Simulation summary

[r2SCAN meta-GGA] calcium iridate (C2/m, monoclinic) (remark: the magnetic order is undecided): maximum on-site magnetic moment = 0.48 Bohr magnetons, saturation magnetisation μ_0M_s = 0.04 T, absolute value of the spin polarization at EF = 72 %, energetic preference for ferromagnetism over the lowest-lying alternative ordering = -1 meV per magnetic atom [experiment: CaIrO3 (Cmcm): saturation moment per atom = 0.008 μB (polycrystal, 5 K, SQUID magnetometry)]